How well do first-principles methods describe Sm-211 (BaSm2CuO5)?

### Static dielectric constant
| source | value | notes |
|---|---|---|
| DFT (LDA) | 23.2 | calculated |
| r2SCAN+U, with HSE06's ε∞ | 19.1 | calculated |
| r2SCAN+rVV10, with HSE06's ε∞ | 17.9 | calculated |
| DFT-PBEsol | 23.2 | calculated |
| BLYP | 27.8 | calculated |
| RPBE | 28.8 | calculated |
| r2SCAN+D3, with HSE06's ε∞ | 18.2 | calculated |
| revPBE+D3 | 22.6 | calculated |
| revPBE | 27.8 | calculated |
| DFT-PBE | 25.3 | calculated |
| r2SCAN, with HSE06's ε∞ | 19 | calculated |
| r2SCAN+D4, with HSE06's ε∞ | 18.6 | calculated |
| measured | 16.5 | at 9.9 GHz |
| measured | 19.6 | ceramic, at 11.36 GHz |

### Volume
| source | value | notes |
|---|---|---|
| r2SCAN+D4 | 14.32 Å³/atom | calculated |
| PBE0 | 14.42 Å³/atom | calculated |
| r2SCAN+D3 | 14.27 Å³/atom | calculated |
| DFT-PBE | 14.81 Å³/atom | calculated |
| DFT-PBEsol | 14.13 Å³/atom | calculated |
| RPBE | 15.33 Å³/atom | calculated |
| revPBE+D3 | 14.46 Å³/atom | calculated |
| DFT (LDA) | 13.68 Å³/atom | calculated |
| r2SCANh | 14.36 Å³/atom | calculated |
| DFT-HSE06 | 14.42 Å³/atom | calculated |
| r2SCAN0 | 14.25 Å³/atom | calculated |
| HSE06+D3 | 13.94 Å³/atom | calculated |
| DFT-r2SCAN | 14.43 Å³/atom | calculated |
| r2SCAN+rVV10 | 14.25 Å³/atom | calculated |
| measured | 14.42 Å³/atom | diffraction |